Computed values

We ran TASK on Mg4CsSbAs2 (P4/mmm, no. 123) ((100) biaxial strain, ε∥ = +2%, ε⊥ = 0) and found that its computed bandgap is 2.11 eV.
We ran vdW-DF2 on PdCr2S6 (P-31m, no. 162) (at 2 gigapascals) and found that its computed bandgap is 0.00 eV.
We ran B3PW91 on Ag2ZnSiS4 (Pc) (+0.5% uniaxial strain along [001]) and found that its computed bandgap is 3.25 eV. Experimentally, unstrained Ag2ZnSiS4 (Pc) has an optical gap of 3.28 eV (at an unstated temperature, by diffuse reflectance spectroscopy).
We ran r2SCAN+D3(BJ) on As8S9 (R-3m, no. 166) and found that its computed bandgap is 0.25 eV.
We ran r2SCAN on CrTa2Ba3O9 (P-3m1, no. 164) (+2% [0001] uniaxial strain, lateral dimensions fixed) and found that its computed bandgap is 0.00 eV.
When BiAg3Rb2KSb (R3m, no. 160) is calculated with HLE17, the computed bandgap is 1.71 eV.
When delafossite CuGaO2 (R-3m) (+1.12% shear strain between [1-100] and [0001]) is calculated with GW (G₀W₀@HSE06), the computed bandgap is 2.86 eV. When unstrained CuGaO2 (R-3m) is measured, the band gap is 2.55 eV (powder, optical absorption).
When Bi2CoZr3Hf3 (P-62m, no. 189) (under biaxial strain of -1% in the (0001) plane) is calculated with PBEsol, the computed bandgap is 0.00 eV.
We ran r2SCAN on FeMn3Nb4 (Pmmm, no. 47) (under biaxial strain of +1.6% in the (010) plane) and found that its computed bandgap is 0.00 eV.
When Sc3Ca2O6 (C2/m, no. 12) is calculated with HISS, the computed bandgap is 0.00 eV.
We ran r2SCAN on TiMg2O4 (Imma, no. 74) and found that its computed bandgap is 3.80 eV.
When 1T-NbSe2 (applied [0001]–[11-20] shear of +3%) is calculated with r2SCAN+D3(BJ), the computed bandgap is 0.00 eV. In experiments on unstrained NbSe2 (P63/mmc), the band gap is 0 eV (a metal, no gap).